DFT results

compound & space group & system & method & remark & result & lab value \\
\hline
KNaB2S4 & C2 & - & r2SCAN+rVV10 & - & E_f -0.88 eV atom⁻¹ & - \\
ferroelectric KDP (KH2PO4) & - & - & r2SCAN & - & average volume per atom 12.1 A^3/atom & volume = 11.85 Å³/atom (diffraction) \\
Eu2AsI & R-3m & - & r2SCAN & - & average volume per atom 33.3 A^3/atom & - \\
LaPtAl & I41md & - & r2SCAN & the magnetic order is undecided & net spin moment 0.06 Bohr magnetons per atom & - \\
perovskite-type YRh3B & Pm-3m & - & PBE & - & density 9.15 g/cm3; E_compound − E_competing phases -51 meV atom⁻¹; cohesion energy 6.30 eV atom⁻¹; DOS at the Fermi level 0.81 per eV per atom & - \\
Cs2KP & P63/mmc & - & HSE06 & - & computed band gap 0.80 eV & - \\
GdMgPt2 & Fm-3m & - & r2SCAN & - & shear modulus μ 17.7 GPa; Young's modulus of elasticity 50 GPa & - \\
Zr6RePd2 & P-62m & - & PBEsol & - & net spin moment 0.00 Bohr magnetons per atom & - \\
BaFe2Sb2 & I4/mmm & - & r2SCAN+rVV10 & - & net spin moment 0.00 Bohr magnetons per atom & - \\
TiRhGe & F-43m & - & r2SCAN & - & average volume per atom 17.0 A^3/atom & - \\
Mn4NBr5 & P-1 & - & r2SCAN+U+rVV10 & - & E_f -0.96 eV atom⁻¹ & - \\
Se2S & C2 & - & r2SCAN+rVV10 & - & net spin moment 0.00 Bohr magnetons per atom & - \\
CsFeO2 & I-42d & bands: r2scan & constrained RPA (on r2SCAN's bands without spin) & - & U_cRPA (frontier d bands) 5.2 eV; Hund's exchange J_H of the frontier d bands from constrained RPA 0.47 eV; correlation strength U/W of the frontier d bands from constrained RPA 1.46; energy needed to transfer an electron from one ion to another, normalized by its orbitals' broadening from hopping 2.71 & - \\
ThPaBi & I4/mmm & - & r2SCAN+rVV10 & the magnetic order is undecided & highest magnetic moment on any atom 0.54 μB; magnetisation μ_0M 0.09 T; magnitude of the spin polarisation of the Fermi-level density of states 25 %; energy by which FM order is favored over the best competing order 1 meV per magnetic atom & - \\
PaO2Br & Cmcm & - & r2SCAN+rVV10 & - & average volume per atom 21.3 A^3/atom & - \\
K2CoVO4(OH) & P21 & - & r2SCAN+U & - & highest magnetic moment on any atom 2.46 μB; energy by which FM order is favored over the best competing order -19 meV per magnetic atom & - \\